{"compound": "Y4Rh2IrCu", "space_group": "P4/mmm", "method": "DFT (r2SCAN)", "average QTAIM charge of Y [e]": 1.61, "average QTAIM charge of Rh [e]": -1.67, "average QTAIM charge of Ir [e]": -1.98, "average QTAIM charge of Cu [e]": -1.14}
{"compound": "Na2LiNi3O6", "space_group": "P-1", "method": "r2SCAN+U", "number of electrons in occupied 3d states per Ni atom": 8.1, "occupied Ni 3d band center relative to the valence band maximum [eV]": -3.60, "number of electrons in occupied 2p states per O atom": 5.1, "occupied O 2p band center relative to the valence band maximum [eV]": -3.22}
{"compound": "Ti4O3F9", "space_group": "C2", "method": "r2SCAN+U", "first-order pressure coefficient of the electronic gap [meV/GPa]": 71.5, "calculated volume deformation potential of the band gap a_V [eV]": -1.28, "calculated change in the smallest direct energy gap per unit volumetric strain [eV]": -0.75, "volume dependence of the magnetic moment, ∂ln m/∂ln V": -0.09, "bulk modulus [GPa]": 17.9}
{"compound": "Ti2FeAu", "space_group": "P4/mmm", "method": "DFT (r2SCAN)", "net spin moment [μB/atom]": 0.00}
{"compound": "NiPt5", "space_group": "P-62m", "method": "DFT (r2SCAN)", "R(450 nm) [%]": 62, "R(550 nm) [%]": 68, "R(633 nm) [%]": 71, "R(650 nm) [%]": 72}
{"compound": "LiTlZn2O4", "space_group": "I-42m", "method": "DFT (r2SCAN)", "first-order pressure coefficient of the electronic gap [meV/GPa]": -0.7, "calculated volume deformation potential of the band gap a_V [eV]": 0.08, "calculated change in the smallest direct energy gap per unit volumetric strain [eV]": 0.08, "bulk modulus [GPa]": 101}
{"compound": "TlAuUSe3", "space_group": "Cmcm", "method": "r2SCAN+rVV10", "c-axis electron effective mass [m0]": 1.0, "effective electron mass in the a direction [m0]": 2.6, "electron effective mass along the b axis [m0]": 4.3}
{"compound": "CuIn2GeO6", "space_group": "P1", "method": "DFT (r2SCAN)", "bulk modulus B_0 [GPa]": 167}
{"compound": "Li2AuBi", "space_group": "F-43m", "method": "DFT (r2SCAN)", "average QTAIM charge of Li [e]": 0.88, "average QTAIM charge of Au [e]": -1.16, "average QTAIM charge of Bi [e]": -0.59}
{"compound": "LaRh2Pt", "space_group": "R-3m", "method": "DFT (r2SCAN)", "real part of the relative permittivity at 633 nm": -7.4, "imaginary part of the dielectric function at 633 nm": 28}
{"compound": "Zr5Sn3Si", "space_group": "P63/mcm", "method": "DFT (r2SCAN)", "number of electrons in occupied 4d states per Zr atom": 3.2, "E_F-referenced center of mass of the occupied Zr 4d partial DOS [eV]": -1.82, "number of electrons in occupied 5s states per Sn atom": 1.3, "E_F-referenced center of mass of the occupied Sn 5s partial DOS [eV]": -7.76, "number of electrons in occupied 5p states per Sn atom": 2.9, "E_F-referenced center of mass of the occupied Sn 5p partial DOS [eV]": -2.58}
{"compound": "Mn4AuS8", "space_group": "F-43m", "method": "DFT (r2SCAN)", "5d-projected local density of states at the Fermi level per eV per gold atom": 0.10, "3d-projected local density of states at the Fermi level per eV per manganese atom": 0.38, "3p-projected local density of states at the Fermi level per eV per sulfur atom": 0.33}
{"compound": "thiospinel NiRh2S4", "method": "DFT (r2SCAN)", "principal EFG component V_zz at the Ni site [×10²¹ V/m²]": 0.46, "Ni-site field-gradient asymmetry parameter": 0.00, "magnitude of e²qQ/h at the Ni site [MHz]": 1.79, "highest nuclear quadrupole resonance frequency of nickel [MHz]": 0.895, "principal EFG component V_zz at the Rh site [×10²¹ V/m²]": -5.27, "Rh-site field-gradient asymmetry parameter": 0.00}
{"compound": "C4H6CdO2S4", "space_group": "C2/c", "method": "r2SCAN+rVV10", "mean atomic volume [Å³/atom]": 12.9, "observed": "volume 13.21 Å³/atom (123 K, diffraction)"}
{"compound": "Sc2NbZn", "space_group": "P4/mmm", "method": "DFT (r2SCAN)", "ΔE_f [eV/atom]": -0.10}
{"compound": "MnRhPtGa", "space_group": "I-4m2", "method": "DFT (r2SCAN)", "bare Drude plasma energy [eV]": 3.39, "lowest of the three principal unscreened plasma energies [eV]": 2.88, "lowest plasmon energy ħω_pl [eV]": 16.66, "α_s (opaque sample) [%]": 42, "daylight transmission at 10 nm thickness [%]": 16, "hyperbolic spectral bandwidth Δ(ħω) [eV]": 0.00}